r2SCAN predicts that Y4In3GaO12 in P-1, #2 has a volume per atom of 13 Å^3/atom.
PBEsol gives Ba3Sr2CaPd3Ag3 in C2, #5 (-1% biaxial strain in the (100) plane) a volume per atom of 29 Å^3/atom.
r2SCAN predicts that Y2BiO2 in I4/mmm, #139 (at 2.5 GPa) has a volume per atom of 20 Å^3/atom.
HSE06 gives CsMgBiCl6 in P312, #149 (at 3 GPa) a volume per atom of 30 Å^3/atom.
SevenNet-l3i5 (machine-learned potential) gives YPtAu4 in F-43m, #216 a volume per atom of 20 Å^3/atom.
r2SCAN gives Zr3Mo3Ge2Si in P-62m, #189 a volume per atom of 17 Å^3/atom.
PET-MAD-S 1.6 (machine-learned potential) gives Ba2NiPtRu2Ge4 in P-4m2, #115 (+1.5% biaxial strain in the (001) plane) a volume per atom of 22 Å^3/atom.
In the lab, unstrained VCo3 (P6/mmm) shows a volume of 11.21 Å³/atom (diffraction). MEAM (force field) gives VCo3 in Pm-3m (+3% biaxial strain in the (111) plane) a volume per atom of 12 Å^3/atom.
PBEsol gives CrRhGa in P3m1, #156 (remark: doubtful) a volume per atom of 13 Å^3/atom.
In experiments on YPO4 (I41/amd), the volume is 11.94 Å³/atom (diffraction). r2SCAN predicts that YPO4 in I41/amd has a volume per atom of 10 Å^3/atom.
In the lab, SnSe (Fm-3m) shows a volume of 27.27 Å³/atom (diffraction). r2SCAN gives SnSe in Pm-3m a volume per atom of 25 Å^3/atom.
MACE-MPA-0+D3(BJ) (machine-learned potential) predicts that SiNH6F in R3m (at 2 GPa) has a volume per atom of 9 Å^3/atom.
r2SCAN gives Sc4GeSe3 in P2/c a volume per atom of 21 Å^3/atom.
HSE06 predicts that InGa2 in I4/mmm, #139 (+1% uniaxial strain along [100]) (remark: doubtful: differences from other cells or methods may come from unequal k-meshes, smearings or other settings) has a volume per atom of 21 Å^3/atom.
r²SCAN-L gives aluminum monoxide in Imm2, #44 a volume per atom of 14 Å^3/atom.
LDA predicts that CoPd5 in R32 (at 3 GPa) has a volume per atom of 14 Å^3/atom.
PET-OMat-S (machine-learned potential) predicts that HfZrSiGe in P2_1/m, #11 has a volume per atom of 18 Å^3/atom.
BEEF-vdW predicts that C4O2Se4 in P2_1/c, #14 (at 1.5 GPa) has a volume per atom of 19 Å^3/atom.
HSE06 gives WRu3IrSi5 in P4mm, #99 a volume per atom of 13 Å^3/atom.
PBEsol predicts that Rb2Ag2ZrSe4 in C222 (at 2 GPa) has a volume per atom of 27 Å^3/atom.
HSE06 predicts that Sn3Ge12Si in R3m, #160 (+0.8% biaxial strain in the (0001) plane) has a volume per atom of 25 Å^3/atom.
optB86b-vdW gives Pt7Pd in Fm-3m (at 12 GPa) a volume per atom of 15 Å^3/atom.
HSE06 gives Ni2CuIn4 in R-3m, #166 a volume per atom of 19 Å^3/atom.
LDA gives Ti2Ni4AlGa in P4/mmm, #123 (remark: doubtful: it relaxed to a cell whose proportions differ from the given one's by over 8%) a volume per atom of 12 Å^3/atom.